DFT results

## trigonal MgYRh₂Si₂ (space group P3̄m1)
PBEsol results
elastic stiffness constant C33: 177.1 GPa
elastic stiffness constant C44: 66.15 GPa
Hill-averaged Poisson ratio: 0.272
longitudinal sound velocity v_l (polycrystalline): 5.803 km/s
transverse sound velocity v_t of the polycrystalline aggregate: 3.247 km/s
Debye characteristic temperature from elastic data: 423.3 K

## monoclinic cupric sulfate (space group C2/c)
HSE06 results
max. atomic spin moment m_s: 0.765 Bohr magnetons
median ħω of optical transitions: 12.60 eV
measured: CuSO4 (Pnma): ordered moment 1 μB (for Cu, roughly, by neutron diffraction)